crystal	symmetry	case	experiment	theory	remark	highest Γ-point phonon frequency [1/cm]
FeSi (iron monosilicide)	P6/mmm, hexagonal	on the lattice of FeGe	unstrained FeSi (cubic B20, P213): highest zone-centre phonon = 454 cm⁻¹ (single crystal, 4 K, far-infrared reflectivity)	PBEsol	without LO-TO splitting	378
MoGeO2	C2/m, monoclinic	-2% biaxial strain in the (010) plane	-	HSE06	without LO-TO splitting	639
LiSrP	P-6m2, hexagonal	+2.4% biaxial strain in the (11-20) plane, other dimensions held	-	HSE06	without LO-TO splitting	413
VWO2	R-3m	-	-	AM05	without LO-TO splitting	612
LaAuGa2Al4	P4/mmm	-	-	PET-MAD-S 1.6 (machine-learned potential)	without LO-TO splitting	319
FeCo4Ge3	P4/mmm, tetragonal	-	-	MACE-MPA-0 (machine-learned potential)	without LO-TO splitting	233
Au2Sc2SeS3	Cm, monoclinic	-	-	HSE06	without LO-TO splitting	352
NbPd4	I4/m, tetragonal	-1% biaxial strain in the (001) plane	-	PBEsol	without LO-TO splitting	206